Simulation summary

## silver gallium oxide (AgGaO2) (#122)
MACE-MPA-0 (machine-learned potential) results
Hill shear modulus: 13.17 GPa
Hill-averaged Young's modulus: 37.67 GPa
stiffness matrix element C11: 110.9 GPa
stiffness matrix element C12: 102.5 GPa
stiffness matrix element C13: 77.54 GPa
stiffness matrix element C33: 95.59 GPa

## Ti4AlC2As (#187)
MACE-MPA-0 (machine-learned potential) results
Hill shear modulus: 88.94 GPa
Hill-averaged Young's modulus: 223.4 GPa
stiffness matrix element C11: 281.3 GPa
stiffness matrix element C12: 111.8 GPa
stiffness matrix element C13: 97.92 GPa
stiffness matrix element C33: 211.2 GPa

## In5Sc3N8 (#16)
SevenNet-l3i5 (machine-learned potential) results
Hill shear modulus: 43.79 GPa
Hill-averaged Young's modulus: 117.8 GPa
energy relative to the ordered Cmm2 structure: -5.578 meV per atom

## bismuth ferrite (BiFeO3) (#161), at 5 GPa
PBEsol results
Hill shear modulus: 44.71 GPa
Hill-averaged Young's modulus: 121.4 GPa
largest on-site spin moment: 3.319 μB
polycrystalline Poisson's ratio ν (Hill average): 0.357
polycrystalline longitudinal sound velocity: 4.746 km/s
measured: BiFeO3 (perovskite, R3c) at ambient pressure: ordered moment = 3.7 μB (for Fe, neutron diffraction)

## TiTaNbC3 (#107)
SevenNet-l3i5 (machine-learned potential) results
Hill shear modulus: 172.3 GPa
Hill-averaged Young's modulus: 431.1 GPa
stiffness matrix element C11: 508.5 GPa
stiffness matrix element C12: 229.7 GPa
stiffness matrix element C13: 130.4 GPa
stiffness matrix element C33: 595.5 GPa

## Mg2GeSiO6 (#146)
SevenNet-0+D3(BJ) (machine-learned potential) results
Hill shear modulus: 99.87 GPa
Hill-averaged Young's modulus: 252.7 GPa
stiffness matrix element C11: 368.6 GPa
stiffness matrix element C12: 140.8 GPa
stiffness matrix element C13: 79.71 GPa
stiffness matrix element C33: 298.1 GPa

## In2PSb (#115)
r2SCAN results
Hill shear modulus: 26.43 GPa
Hill-averaged Young's modulus: 68.06 GPa
stiffness matrix element C11: 94.87 GPa
stiffness matrix element C12: 23.82 GPa
stiffness matrix element C13: 41.15 GPa
stiffness matrix element C33: 77.99 GPa

## cubic vanadium carbide
PET-OMAD-S (machine-learned potential) results
Hill shear modulus: 176.8 GPa
Hill-averaged Young's modulus: 439.0 GPa
stiffness matrix element C11: 585.8 GPa
stiffness matrix element C12: 132.1 GPa
stiffness matrix element C44: 149.5 GPa
polycrystalline Poisson's ratio ν (Hill average): 0.242
measured: shear modulus = 163 GPa (polycrystal, 298 K), Young's modulus = 422 GPa, Poisson's ratio = 0.22 (298 K)

## GaVCSn (#156)
PET-OMat-S (machine-learned potential) results
Hill shear modulus: 31.52 GPa
Hill-averaged Young's modulus: 84.63 GPa
stiffness matrix element C11: 127.4 GPa
stiffness matrix element C12: 75.18 GPa
stiffness matrix element C13: 62.44 GPa
stiffness matrix element C33: 152.4 GPa

## W3MoTe8 (#187)
r²SCAN+rVV10 results
Hill shear modulus: 31.74 GPa
Hill-averaged Young's modulus: 75.37 GPa
stiffness matrix element C11: 136.7 GPa
stiffness matrix element C12: 28.52 GPa
stiffness matrix element C13: 11.21 GPa

## Hf2Nb2CrN5 (#160)
SevenNet-0 (machine-learned potential) results
Hill shear modulus: 47.89 GPa
Hill-averaged Young's modulus: 135.0 GPa
stiffness matrix element C11: 329.2 GPa
stiffness matrix element C12: 244.8 GPa
stiffness matrix element C13: 207.1 GPa
stiffness matrix element C33: 283.2 GPa

## SRO (SrRuO3) (#12)
MACE-MPA-0 (machine-learned potential) results
Hill shear modulus: 16.46 GPa
Hill-averaged Young's modulus: 47.12 GPa
polycrystalline Poisson's ratio ν (Hill average): 0.431
polycrystalline longitudinal sound velocity: 4.797 km/s
shear sound speed (polycrystalline): 1.665 km/s
Debye temperature derived from elastic moduli: 238.2 K
measured: SrRuO3 (Pnma): shear modulus = 60.1 GPa (sound velocities), Young's modulus = 161 GPa (sound velocities), Poisson's ratio = 0.343 (polycrystal, 97% dense, ultrasonic pulse-echo), longitudinal speed of sound = 6.312 km/s (polycrystal, 295 K, experimental column of Table IV), transverse speed of sound = 3.08 km/s (at 97% of the theoretical density, at room temperature, by ultrasonic pulse-echo, on a sintered polycrystal), Debye temperature = 448 K (polycrystal, from elastic constants, speeds of sound)

## Sr2ZrHfO6 (#12)
SevenNet-0 (machine-learned potential) results
Hill shear modulus: 82.25 GPa
Hill-averaged Young's modulus: 210.0 GPa
polycrystalline Poisson's ratio ν (Hill average): 0.276
polycrystalline longitudinal sound velocity: 6.475 km/s
shear sound speed (polycrystalline): 3.600 km/s
Debye temperature derived from elastic moduli: 493.4 K

## Pb4MgSe3Te2 (R3m)
GFN1-xTB (tight binding) results
Hill shear modulus: 28.01 GPa
Hill-averaged Young's modulus: 74.35 GPa
polycrystalline Poisson's ratio ν (Hill average): 0.327
polycrystalline longitudinal sound velocity: 3.593 km/s
shear sound speed (polycrystalline): 1.821 km/s
Debye temperature derived from elastic moduli: 204.0 K

## Cd5Mg3Te8 (#8)
PET-OMAD-S (machine-learned potential) results
Hill shear modulus: 11.47 GPa
Hill-averaged Young's modulus: 31.28 GPa
polycrystalline Poisson's ratio ν (Hill average): 0.363
polycrystalline longitudinal sound velocity: 3.245 km/s
shear sound speed (polycrystalline): 1.504 km/s
Debye temperature derived from elastic moduli: 155.9 K

## FeTi2S3Se (#8)
PET-OMat-S (machine-learned potential) results
Hill shear modulus: 63.92 GPa
Hill-averaged Young's modulus: 142.0 GPa